First-principles data

Formula	Symmetry	Functional	Computed electronic band gap [eV]	lab value
half-Heusler LiZnAs	F$\bar{4}$3m, No. 216	GW (G₀W₀@LDA)	1.22	band gap 1.51 eV (300 K, optical absorption edge)